DFT results

1. BaLa2ZnO5 (I4/mcm): HSE06 computed E_g 4.6 eV [experiment: optical gap = 4.7 eV (roughly, from a Tauc plot for an indirect gap, at an unstated temperature, by diffuse reflectance, on a powder)]
2. LuNaTe2 (No. 166): the study of doping limits (r²SCAN, against HSE06's band edges) n-type Fermi-level limit below E_C -0.45 eV, Fermi-level limit for hole doping, measured upward from the top of the valence band -0.22 eV, max(n-type doping limit below CBM, p-type doping limit above VBM) -0.22 eV
3. Gd4Zr3O12 (P-1), (111) surface, on: anion: r²SCAN energy of adsorption E_ad of H bound to an anion 0.98 eV
4. Pd5CaP2 (No. 71): r²SCAN crystallographic density D_x 8.01 g/cm3, formation energy ΔE_cp relative to the most competing phases 47 meV atom⁻¹, cohesive energy (E_coh) 4.39 eV atom⁻¹, N(E_F) 0.61 per eV per atom
5. MoPr2C2(001) surface (No. 136): r²SCAN O adsorption energy (r2SCAN) -1.71 eV, C adsorption energy (r2SCAN) 1.51 eV, r2SCAN adsorption energy of C relative to that of O 3.23 eV
6. Sr3AuZr4(AsO4)8 (P1): PBEsol computed E_g 0.5 eV
7. RbC4O3N2H4Br (No. 14): r²SCAN bulk modulus B_0 14 GPa
8. InAsSe (No. 62): r²SCAN+rVV10 shear modulus 18 GPa, Young's modulus E 45 GPa